When Pt2Nb (Immm) is measured, the volume is 15.60 Å³/atom (diffraction). Calculations on Pt₂Nb [Fd-3m] with SCAN yield an average volume per atom of 15.9 Å^3/atom.
As measured, ZnCaF4 (I41/a) has a = 5.323, c = 11.012 Å (scheelite type). Calculations on scheelite-type ZnCaF₄ with r2SCAN meta-GGA yield an a-axis lattice constant of 5.257 Å, a unit cell dimension c of 10.99 Å, a crystallographic density Dx of 3.970 g/cm^3 and an average nearest-neighbor distance of 1.993 Å.
Calculations on Gd2In2Se5S [Cm] with rVV10 yield a calculated bandgap energy of 0.18 eV.
With r²SCAN+D3(BJ), we obtain for Sb₂S₂Se [R3m] a ΔHf of -0.30 eV/atom.
Calculations on WNbAsP [Imm2] with DFT (PBEsol) yield a lowest optical phonon frequency at Γ (imaginary shown as negative) of 153.9 1/cm, an electron-phonon coupling constant λ of 0.308 and a mean free path le of conduction electrons at room temperature of 8.265 nm.
With DFT (PBEsol), we obtain for Mo₂HfN₂ [Immm] (on the lattice of HfTi2N2) a calculated bandgap energy of 0.00 eV.
Calculations on GeSi2 [I-4m2] (-1.2% uniaxial strain along [001]) with r2SCAN meta-GGA yield an average volume per atom of 20.8 Å^3/atom.
With MACE-MPA-0 (machine-learned potential), we obtain for SrCaLa2Cu [P4/mmm] (remark: without LO-TO splitting) a highest optical phonon frequency at Γ of 201 1/cm.